Computed values

When orthorhombic ZnGeN2 [Pna2_1] (+0.5% (001) biaxial strain) is calculated with PBE, the maximum first-shell bond length around nitrogen is 2.074 Å and the out-of-plane strain ε_⊥ for the (001) orientation is -0.240 %. When Ba2Sr2Mn3F14 [P-62m] is calculated with PBE+U, the cell length a is 6.999 Å and the c-axis lattice parameter is 7.688 Å. When FeCo2Si [Fm-3m] is calculated with PBE, the average v_F is 3.655 10⁵ m/s and the largest atomic spin magnetic moment is 3.016 Bohr magnetons. In the lab, it shows an ordered moment of 2.6 μB (L2_1 full Heusler, for Fe, 300 K, XMCD at L2). When V2O2Se [I4_1md] (under 4.5 GPa pressure) is calculated with rSCAN, the density of states within about 0.2 eV of the Fermi energy is 0.598 states/eV per atom, the spin polarisation near the Fermi level is 70.89 % and the largest atomic spin magnetic moment is 1.538 Bohr magnetons. When ordered W0.5Mo0.5S2 [P-6m2] (+1.5% (0001) biaxial strain) is calculated with r²SCAN+rVV10, the V/N is 18 Å3/atom. We ran MACE-MPA-0 (machine-learned potential) on Nb2TiVSi4 [Pmm2] (-1.2% [100] uniaxial strain) (remark: doubtful: it relaxed to a cell whose proportions differ from the given one's by over 8%) and found that its V/N is 15 Å3/atom. When BaPbF4 [P4/nmm] is calculated with rev-vdW-DF2, the directionally averaged hole effective mass (harmonic mean) is 4.965 mₑ. When ScAlO3 [R3c] is calculated with SevenNet-l3i5+D3(BJ) (machine-learned potential) (remark: without LO-TO splitting), the ω_max(Γ) is 703 1/cm. We ran PBEsol on LiBi2 [Cmcm] and found that its crystallographic density D_x is 8.786 g/cm³, its mean NN distance is 3.225 Å, its cell length a is 4.557 Å, its b-axis length is 15.29 Å, its c-axis lattice parameter is 4.610 Å and its mean distance between the lithium site and the 12 closest atoms is 3.354 Å. When NbTi3Si2Ge2 [Pmmm] (-1% [001] uniaxial strain) is calculated with r2SCAN, the cell length a is 3.650 Å, the b-axis length is 4.599 Å, the c-axis lattice parameter is 7.406 Å, the crystallographic density D_x is 5.848 g/cm³, the mean NN distance is 2.593 Å and the minimum first-shell distance around Ti is 2.576 Å. When Mn3Fe9Co4 [Pmmm] (+1.5% [001] uniaxial strain) is calculated with SevenNet-l3i5 (machine-learned potential), the ΔE vs. the undeformed cell is 0.298 meV/atom and the uniaxial tensile stress (negative in compression) is 0.567 GPa. We ran LDA on TiSnS4 [P-3m1] (+2.4% biaxial strain in the (0001) plane) and found that its V/N is 20 Å3/atom. We ran LDA on ordered Hf0.25Zr0.5Ti0.25O2 [C222] (-2% (001) biaxial strain) and found that its effective mass of electrons is 0.73 mₑ. When ThCu2H2 [P6/mmm] is calculated with LDA, the density of states within about 0.2 eV of the Fermi energy is 0.496 states/eV per atom. We ran LDA on ZnSiO3 [Ibam] (remark: doubtful: it includes the strain energy of another functional's geometry) and found that its total energy with respect to the Cm structure is -196.8 meV/atom. When HfTa3C2N2 [P3m1] is calculated with PBE, the ΔH_f is -0.7 eV/atom. When ordered In0.5Al1.5O3 [R3] is calculated with PBEsol, the effective mass of electrons is 0.34 mₑ. We ran HSE06 on a sheet of CdZnBr4 (on the lattice of CdZnCl4) and found that its ionization potential is 7.7 eV. When LiCo2Sn [Fm-3m] is calculated with MACE-MPA-0 (machine-learned potential), the lowest optical phonon frequency at Γ (imaginary shown as negative) is 168.1 1/cm. When Ga5AlP6 [Cm] (+2% (001) biaxial strain) is calculated with GW (G₀W₀@PBE), the calculated lowest direct band-gap energy E_dir is 2.051 eV. When ordered Ga0.5Al0.5As [P3m1] is calculated with PBEsol, the cell length a is 4.011 Å, the c-axis lattice parameter is 19.80 Å, the crystallographic density D_x is 4.452 g/cm³, the mean NN distance is 2.460 Å, the minimum first-shell distance around As is 2.455 Å and the maximum first-shell bond length around arsenic is 2.473 Å. When a 2D slab of ordered PtS0.5Se1.5 is calculated with PBEsol, the mean NN distance is 2.440 Å, the separation of the outermost nuclei along the surface normal is 2.670 Å, the cell length a is 3.652 Å, the b-axis length is 6.326 Å and the mean distance between the platinum site and the 6 closest atoms is 2.467 Å. We ran HSE06 on wurtzite MgTe and found that its calculated E_g is 3.1 eV. In experiments on it, the band gap is 3.49 eV (β, wurtzite, direct). When a 2D slab of PbCl2 (uniaxial Δa/a_0 = +1% at fixed transverse dimensions, with a the shortest lattice vector) is calculated with GLLB-SC, the calculated E_g is 5.4 eV.